First-principles data

- Ta2SnO6 (C2/c), -1% uniaxial strain along [010]: GGA-PBEsol V/N 13 Å³/atom [experimental value: unstrained Ta2SnO6 (Cc): volume 12.85 Å³/atom (diffraction)]
- Sr2Pd3ZnGe4 (P-4m2), -0.5% uniaxial strain along [001]: HSE DOS near EF (about ±0.2 eV) 0.356 states/eV per atom, strain energy per atom 0.046 meV atom⁻¹, axial stress under uniaxial loading (tensile positive) -0.366 GPa
- monoclinic Cd1 Cu2 Ge1 S3 Te1 (Cm): HSE calculated bandgap 1.3 eV
- cubic Cu6 O8 Sn1 (Fm-3m), at 1.5 GPa: r²SCAN DOS near EF (about ±0.4 eV) 0.429 states/eV per atom
- NaICl2 (P63/mmc): HSE12 calculated lowest direct band-gap energy E_dir 3.015 eV, harmonic mean of the directional hole effective masses 1.328 m₀
- trigonal Hf1 S2 Te2 W1 (P3m1): r2SCAN+rVV10 enthalpy of formation -0.8 eV per atom
- monoclinic Co2 Cu1 Sn4 (C2/m): PET-OMat-S (machine-learned potential) enthalpy of formation 0.2 eV per atom
- tetragonal Ba1 Ga5 Sc4 (P4/mmm): BEEF-vdW (remark: doubtful) DOS near EF (about ±0.2 eV) 0.588 states/eV per atom
- cubic Au1 C1 Ni3 (Pm-3m), on the lattice of Ni3AuO: SOGGA DOS near EF (about ±0.2 eV) 0.954 states/eV per atom, spin polarisation near the Fermi level 2.36 %, GH 65.17 GPa, Hill-averaged Young's modulus 178.1 GPa, C11 358.9 GPa, C12 154.2 GPa
- tetragonal perovskite SrSnO3, -1.5% biaxial strain in the (001) plane: SevenNet-0 (machine-learned potential) strain energy per atom 4.795 meV atom⁻¹, half-trace of the in-plane stress tensor (compression negative) -3.790 GPa
- orthorhombic Cs2 Cu2 Te4 Zr1 (C222), -1.5% biaxial strain in the (001) plane: WC V/N 31 Å³/atom
- MgTe (P42/mnm), -1% uniaxial strain along [100]: r2SCAN+SOC calculated lowest direct band-gap energy E_dir 2.881 eV [experimental value: unstrained MgTe (F-43m): band gap 3.5 eV (quoted in the Experimental column of Table 1)]
- trigonal Al1 Co2 Pb2 (P-3m1): DFT-LDA DOS near EF (about ±0.2 eV) 0.890 states/eV per atom, GH 21.06 GPa, Hill-averaged Young's modulus 56.93 GPa, C11 157.8 GPa, C12 65.86 GPa, C13 42.32 GPa
- Cs4KCuO2Te (P4/mmm): GGA-PBEsol C33 42.67 GPa, C44 4.71 GPa, Poisson's ratio νH in the Hill approximation 0.338, longitudinal wave velocity of the polycrystalline aggregate 2.699 km s⁻¹, isotropic aggregate VS 1.336 km s⁻¹, Debye temperature ΘD from the average sound velocity 136.7 K
- monoclinic Co4 Cu1 Ni1 Pt4 (Cm), at 1.5 GPa: HSE12s calculated bandgap 0.0 eV
- tetragonal Al2 Mg1 Si1 Zn1 (I4mm), +3% uniaxial strain along [110], other dimensions held: LDA (VWN) DOS near EF (about ±0.2 eV) 0.334 states/eV per atom